compound; space group; case; measured; theory; remark; result
Ge1 N4 Sn2; P2₁/m; [001] axis strained uniaxially by +1%; -; GGA-PBEsol; -; electron effective mass 0.13 m0
tantalum vanadium sulfide (TaVS₅); Pm; at 10 GPa; -; GGA-PBE; doubtful: it relaxed to a cell whose proportions differ from the given one's by over 8%; atomic volume 17.5 Å³/atom
C1 Ni6 Si2; P-62m; -; -; PET-OMat-S (machine-learned potential); -; "stiffness matrix element C44 132.5 GPa; VRH Poisson's ratio 0.329; longitudinal wave velocity of the polycrystalline aggregate 6.573 km/s; aggregate shear-wave velocity VS 3.315 km/s; elastic-constant Debye temperature TD 511.1 K"
gallium aluminum oxide (GaAlO₃); R3m; +1.6% (11-20) biaxial strain; -; MACE-MPA-0 (machine-learned potential); -; "strain-induced change in total energy 4.886 meV per atom; average in-plane normal stress (+ tensile, − compressive) 4.928 GPa"
tantalum niobium nitride (TaNbN₂); Amm2; [100] axis strained uniaxially by +1%; -; LAK; -; electronic density of states near the Fermi level (within about 0.4 eV) 0.140 states/eV per atom
hafnium zirconium titanium selenide (HfZrTi₂Se₈); P3m1; +2% (0001) biaxial strain; -; rev-vdW-DF2; -; atomic volume 23.8 Å³/atom
InGa3O6; Cm; -; In0.5Ga1.5O3 (alloy, monoclinic beta-Ga2O3 type (dominant), C2/m): band gap = 4.55 eV (film); HSE06@PBE; -; calculated lowest direct band-gap energy E_dir 3.488 eV
germanium(IV) nitride; I-43d; at 15 GPa; -; rSCAN; -; electron effective mass 0.26 m0
gallium aluminum arsenide (Ga₃AlAs₄); P3m1; -; Ga0.75Al0.25As (alloy, F-43m): band gap = 1.81 eV (film, 300 K, direct, reflectivity); GW (G0W0 from PBE); -; calculated lowest direct band-gap energy E_dir 1.401 eV
O6 Si2 Ti1; C2; [010] axis strained uniaxially by -2.4%; -; rigid-ion Morse (force field); -; atomic volume 14.1 Å³/atom
vacancy-ordered double perovskite potassium hexachlorotitanate; -; [110] axis strained uniaxially by -0.8%; unstrained K2TiCl6 (Fm-3m): density = 2.4 g/cm³ (298 K); GGA-PBEsol; -; "crystallographic density Dx 2.462 g/cm³; average distance from each atom to its closest neighbor 2.572 angstrom; shortest Ti–neighbor distance in the first coordination shell 2.331 angstrom; maximum first-shell bond length around titanium 2.335 angstrom; mean transverse strain ε_trans 0.212 %"
zirconium germanate; P4/nbm; -; ZrGeO4 (I41/a): highest zone-centre phonon = 802 cm⁻¹ (powder, Raman spectroscopy); rigid-ion Morse (force field); without LO-TO splitting; top zone-centre optical mode 942 cm-1